Simulation summary

* tetragonal ordered Mg₀.₄Cd₀.₆Te (space group I4̄m2), uniaxial strain ∥ [100]: +2.4%, transverse dimensions constant: hybrid DFT (HSE06) computed bandgap 1.99 eV; vs expt.: Mg0.4Cd0.6Te (alloy, F-43m): band gap = 2.35 eV (film, 5 K)
* Rh2PtCuAl4 (space group R-3m): HISS computed bandgap 0.00 eV
* tetragonal LaN₂ (space group I4/mmm): hybrid DFT (HSE06) computed bandgap 0.00 eV
* monoclinic RbBe₂F₅ (space group C2), +4.5% shear, axes [010] and [100]: hybrid DFT (HSE06) computed bandgap 9.60 eV